## WMoNbZr$_3$N$_6$ (space group Cm)
GGA-PBEsol results
volume: 11.2 Å^3/atom

## β-ZnPd (space group P4/mmm)
GGA-PBE results
volume: 14.4 Å^3/atom
observed: volume = 14.06 Å³/atom (diffraction)

## B2 ScCu (space group Pm-3m)
DFT-LDA results
volume: 16.0 Å^3/atom
observed: volume = 17.26 Å³/atom (diffraction)

## ordered CoGe$_{0.5}$Si$_{0.5}$ (space group P2$_1$)
GGA-PBE results
volume: 11.7 Å^3/atom

## IrTiSi$_2$ (space group P2$_1$/m)
GGA-PBEsol results
volume: 14.0 Å^3/atom

## ordered In$_2$S$_{1.5}$Te$_{1.5}$ (space group Cm)
PET-OMat-S+D3(BJ) (machine-learned potential) results
volume: 27.2 Å^3/atom

## In2Al5AsSb3P3 (space group Cm)
PET-MAD-S 1.6 (machine-learned potential) results
volume: 25.7 Å^3/atom

## MnNbB$_2$ (space group Amm2)
GGA-PBE results
volume: 10.0 Å^3/atom

## ZnMg$_5$O$_6$ (space group C2/m)
rigid-ion Morse (force field) results
volume: 9.4 Å^3/atom

## BiY$_2$Sb$_3$O$_8$Br$_2$ (space group I4mm)
MACE-MPA-0+D3(BJ) (machine-learned potential) results
volume: 16.2 Å^3/atom

## ordered Sn$_{0.5}$Si$_{0.5}$O$_2$ (space group P2)
rigid-ion Morse (force field) results
volume: 16.0 Å^3/atom

## ScAgS$_2$ (space group R3m)
GGA-PBE results
volume: 21.1 Å^3/atom

## IrCs$_2$Cl$_6$ (space group Fm$\bar{3}$m)
PET-OMat-S (machine-learned potential) results
volume: 32.5 Å^3/atom

## TaB (space group Fm-3m)
PET-OMat-S (machine-learned potential) results
volume: 12.1 Å^3/atom
observed: TaB (Cmcm): volume = 11.21 Å³/atom (diffraction)

## SnWMoTiS$_8$ (space group P$\bar{1}$)
GGA-PBE results
volume: 21.0 Å^3/atom

## Al2TeSe (space group R3m)
PBE+D3(BJ) results
volume: 27.4 Å^3/atom